With LAK, we obtain for Pb₂Cd₃SnSe₆ in No. 156 an atomic volume of 27.5 Å3/atom.
With PET-OMat-S (machine-learned potential), we obtain for W₅Co in No. 65 an atomic volume of 15.4 Å3/atom.
Calculations on In₂Ga₂BAs₅ in No. 8 (+2% uniaxial deformation along [100], cell otherwise fixed) with DFT (r2SCAN) yield a theoretical band gap Eg of 0.27 eV.
Calculations on Pb₂CrWO₆ in No. 225 (-0.8% axial strain in the [110] direction) with DFT (r2SCAN) yield a net spin moment of 0.20 μB per atom.
Calculations on LaBiO₃ in No. 164 with DFT-PBEsol yield a direction-averaged hole mass mh (harmonic mean) of 1.850 m₀.
Calculations on AgBi₃S₅ in No. 12 ((100) in-plane biaxial strain of +3%) with hybrid DFT (HSE06) yield a theoretical minimum vertical band gap of 1.090 eV. Measurements on unstrained AgBi3S5 (C2/m) find a band gap of 0.6 eV (polycrystal, 295 K, diffuse reflectance absorption edge).
With DFT (r2SCAN), we obtain for Pb₂CdSnS₄ in No. 25 an atomic volume of 24.5 Å3/atom.
With DFT-PBEsol, we obtain for GaSb₂Se in No. 12 (initial space group P1̄) a formation energy per atom of -0.16 eV atom⁻¹.
With hybrid DFT (HSE06), we obtain for SrCaY₄O₈ in No. 216 a theoretical band gap Eg of 5.56 eV.
With DFT (r2SCAN), we obtain for W5Ge3 in I4/mcm (-1% biaxial strain in the (001) plane) an electronic density of states near the Fermi level (within about 0.4 eV) of 0.591 states/eV per atom, a strain energy per atom of 4.784 meV/atom and a direction-averaged in-plane stress σip (positive for tension) of -4.789 GPa.
With DFT (LDA), we obtain for ZnIn₂Se₄ in No. 111 a c33 of 64.81 GPa, a c44 of 32.11 GPa, a Hill-averaged Poisson ratio of 0.302, a speed of sound (longitudinal, polycrystalline) of 3.671 km/s, a polycrystalline shear wave velocity of 1.956 km/s and a θD from elastic constants of 220.8 K.
Calculations on Ca₃Al₂In₄ in No. 12 with DFT-PBEsol (remark: without LO-TO splitting) yield an ω_max(Γ) of 264 cm-1.